CdIn2SiO6 (space group R3) (+4.5% uniaxial strain along [0001]) was studied in PET-OMAD-S (machine-learned potential), where its mean atomic volume equals 11 Å³/atom.
Within r2SCAN, orthorhombic Ga2Ru (space group Fddd) is found to have a mean atomic volume of 14 Å³/atom.
LuAuO2 (space group R-3m) was studied in LDA, where its mean atomic volume equals 15 Å³/atom.
orthorhombic ordered MnAl1.5Ga1.5 (space group C222) (+1.2% biaxial strain in the (001) plane) was studied in PBEsol, where its mean atomic volume equals 14 Å³/atom.
monoclinic SrGeP2O8 (space group C2/m) (+2.4% biaxial strain in the (001) plane) was studied in vdW-DF2, where its mean atomic volume equals 13 Å³/atom. When unstrained SrGeP2O8 (C2/c) is measured, the volume is 12.17 Å³/atom (293 K, diffraction).
Within r2SCAN, orthorhombic Ni2Co3Ir (space group Amm2) is found to have a mean atomic volume of 11 Å³/atom.
Within r2SCAN+D3(BJ), β-GaTe (at 8 GPa) is found to have a mean atomic volume of 26 Å³/atom. Measurements on GaTe (C2/m) at ambient pressure find a volume of 29.94 Å³/atom (diffraction).
PdCu4 (space group P42/m) (-1.2% biaxial strain in the (001) plane) was studied in MEAM (force field), where its mean atomic volume equals 12 Å³/atom. As measured, unstrained PdCu4 (P42/m) has a volume of 12.44 Å³/atom (diffraction).
Within PBEsol, alpha-CdP2 (at 1 GPa) is found to have a mean atomic volume of 22 Å³/atom. When CdP2 (Pna21) at ambient pressure is measured, the volume is 23.07 Å³/atom (diffraction).
Pt2ZnSn4 (space group R-3m) was studied in r2SCAN, where its mean atomic volume equals 22 Å³/atom.
ilmenite-type VCuO3 (space group R-3) (+4.5% uniaxial strain along [0001]) was studied in BLYP, where its mean atomic volume equals 11 Å³/atom.
Within r2SCAN, orthorhombic In6AgZnAu4Y4Sr2 (space group Imm2) is found to have a mean atomic volume of 24 Å³/atom.
hexagonal Ga2Ca (space group P6/mmm) was studied in HSE06 (remark: doubtful: it relaxed to a cell whose proportions differ from the given one's by over 8%), where its mean atomic volume equals 23 Å³/atom.
Within HSE06, Ca4H6BrCl (space group C2/m) is found to have a mean atomic volume of 15 Å³/atom.
Within HSE06, HgCoC4N4Se4 (space group I-4) (-1.6% biaxial strain in the (001) plane) is found to have a mean atomic volume of 24 Å³/atom. Experimentally, unstrained HgCoC4N4Se4 (I-4) has a volume of 21.00 Å³/atom (213 K, diffraction).
Within r2SCAN+D4+SOC, C12H8AuN5O3 (space group C2) is found to have a mean atomic volume of 11 Å³/atom.
trigonal In6N3PAs2 (space group P3m1) (P3m1 order with 0% unlike pairs) was studied in PET-MAD-S 1.6 (machine-learned potential), where its mean atomic volume equals 21 Å³/atom.
AuPd2SnBi (space group P3m1) was studied in r2SCAN, where its mean atomic volume equals 23 Å³/atom.
hexagonal Ni3Co (space group P-6m2) was studied in r2SCAN+rVV10, where its mean atomic volume equals 10 Å³/atom.
Within PBEsol, WTeO6 (space group Cmmm) (-1.6% biaxial strain in the (100) plane) is found to have a mean atomic volume of 14 Å³/atom.
hexagonal VTaGe (space group P-62m) was studied in PET-OMat-S (machine-learned potential), where its mean atomic volume equals 15 Å³/atom.
Within PBEsol, monoclinic InB3NP3 (space group Pm) is found to have a mean atomic volume of 13 Å³/atom.
Within r2SCAN, tetragonal Pt4V3 (space group I4/mmm) is found to have a mean atomic volume of 15 Å³/atom.
triclinic C7H7ClN2O (space group P-1) was studied in r2SCAN+D3(BJ), where its mean atomic volume equals 10 Å³/atom.